AgGaO2 in Pna21
functional: r2SCAN meta-GGA
length of lattice vector a: 5.518 Å
lattice constant b: 7.161 Å
length of lattice vector c: 5.518 Å
experimental value: a = 5.562, b = 7.147, c = 5.469 Å (synchrotron powder XRD, on the paper's own axes)